[r2SCAN] GeOsP7Rh (P1, triclinic): mean atomic volume = 16.0 A^3/atom
[r2SCAN+rVV10, harmonic] Br3Li2Rb (Cmc2_1, orthorhombic): softest optical mode frequency at the Γ point (r2SCAN, negative for an unstable mode) = 21 1/cm, r2SCAN frequency of the highest-lying Γ phonon before the LO-TO correction = 377 1/cm, lowest r2SCAN vibrational frequency among modes that double the unit cell (negative for an imaginary mode) = -22 1/cm, largest-magnitude imaginary frequency in the r2SCAN phonon spectrum (shown as negative, 0 if none) = -22 1/cm, maximum phonon energy ħω_max (r²SCAN) = 384 1/cm
[PBEsol, at 300 K with vibrations] scheelite-type MoO4Pb: atomic volume at 300 K with phonon contributions (PBEsol) = 14.98 A^3/atom [measured: volume = 14.88 Å³/atom (diffraction)]
[HSE06] F7LaZr (P2_1, monoclinic): calculated minimum direct energy gap = 8.60 eV